DFT results

At the HSE06 level, Hf3Pt2 (space group P-3m1) shows a DOS near EF (about ±0.2 eV) of 0.842 states/eV per atom, a C11 of 207.3 GPa, a C12 of 145.4 GPa, a C13 of 108.5 GPa, a C33 of 158.5 GPa and a C44 of -49.88 GPa.
According to HSE06, Hf2ZrIn (space group P4/mmm) has a calculated electronic band gap of 0.00 eV.
According to r2SCAN+SOC, copper germanide (Cu3Ge) (space group I4/mmm) has a volume of 12.4 A^3/atom.
At the LDA level, IrRhCdPb (space group F-43m) (remark: without LO-TO splitting) shows a highest-frequency Γ mode without LO–TO splitting of 170 cm-1.
According to HISS+SOC, Cu2CdSiSe2Te2 (space group C2) has a CBM effective mass of 0.15 m₀.
According to HSE06, BaMg6Al2 (space group P4/mmm) (remark: doubtful) has a DOS near EF (about ±0.2 eV) of 0.322 states/eV per atom.
According to r2SCAN, WO3 (space group P-421m) (-1.5% biaxial strain in the (001) plane) has a calculated min. direct gap of 1.310 eV. Measurements on unstrained WO3 (P21/c) find a smallest direct gap of 3.5 eV (direct optical gap, photoelectrochemical).
According to HISS, lithium orthoniobate (Li3NbO4) (space group C2/m) has a volume of 9.2 A^3/atom. In the lab, it shows a volume of 9.39 Å³/atom (20 K, diffraction).
According to r2SCAN, PtNi4Al5 (space group P4/mmm) has an electrical resistivity at 300 K of 11.2 uOhm cm.
At the SevenNet-l3i5 (machine-learned potential) level, TiVW2 (space group P4/mmm) shows a lowest zone-centre optic mode frequency (negative when imaginary) of 107.2 cm-1.
At the PET-OMat-S (machine-learned potential) level, Heusler TaCo2Ga (biaxially strained by -1.2% in the (001) plane) (remark: without LO-TO splitting) shows a highest-frequency Γ mode without LO–TO splitting of 210 cm-1.
At the r2SCAN level, Mg2Hg2Se3Te (space group P3m1) (+2% equibiaxial strain in (0001), other strain components zero) shows a strain energy per atom of 7.422 meV atom⁻¹ and an average in-plane normal stress (+ tensile, − compressive) of 1.919 GPa.
According to r2SCAN, Ba2Ca3Bi2O2 (space group P-4m2) has a mh* (harmonic average over directions) of 0.251 m₀ and a maximum zone-centre vibrational frequency of the computational cell of 427.6 cm-1.
According to MACE-MPA-0+D3(BJ) (machine-learned potential), Y2O2BrI (space group P4mm) (applied [110]–[001] shear of +6.75%) (remark: doubtful: it relaxed to a cell whose proportions differ from the given one's by over 8%; without LO-TO splitting) has a highest-frequency Γ mode without LO–TO splitting of 506 cm-1.
According to r2SCAN, Pt3Pd3Ag3CdIn2 (space group Cmm2) has a calculated electronic band gap of 0.00 eV.
According to LDA, CaPd2Ga3 (space group P6/mmm) has a DOS near EF (about ±0.2 eV) of 0.481 states/eV per atom.
At the PET-OMAD-S (machine-learned potential) level, InGa2P2Sb (space group Cm) shows a Debye temperature from elastic wave velocities of 291.7 K.
At the rVV10 level, aluminium chloride (AlCl3) (space group R-3) (under 3 GPa) shows a volume of 20.3 A^3/atom. Experimentally, AlCl3 (C2/m) at ambient pressure has a volume of 22.09 Å³/atom (diffraction).
At the PBEsol level, YN (space group P63/mmc) (remark: without LO-TO splitting) shows a highest-frequency Γ mode without LO–TO splitting of 438 cm-1.
At the BEEF-vdW level, LiVTe2 (space group P63/mmc) (+1% biaxial strain in the (0001) plane) (remark: doubtful: the result may have an error that comes from the set-up or the analysis) shows a lowest zone-centre optic mode frequency (negative when imaginary) of -59.24 cm-1.
According to SG4, NbPt2 (space group Fd-3m) has a calculated electronic band gap of 0.00 eV.
According to PET-OMat-S (machine-learned potential), CuHfN2 (space group I4_1/amd) has a C44 of 63.60 GPa, a polycrystalline Poisson's ratio ν (Hill average) of 0.311, a longitudinal sound speed in the polycrystalline material of 5.375 km s⁻¹, a transverse elastic wave velocity in the polycrystal of 2.816 km s⁻¹ and a Debye temperature from elastic wave velocities of 414.6 K.
At the HLE17 level, GaAl3N3As (space group Pm) shows a DOS near EF (about ±0.2 eV) of 0.078 states/eV per atom.
According to r2SCAN, BeZn3Se4 (space group Pm) (+0.8% biaxial strain in the (010) plane) (remark: without LO-TO splitting) has a highest-frequency Γ mode without LO–TO splitting of 458 cm-1.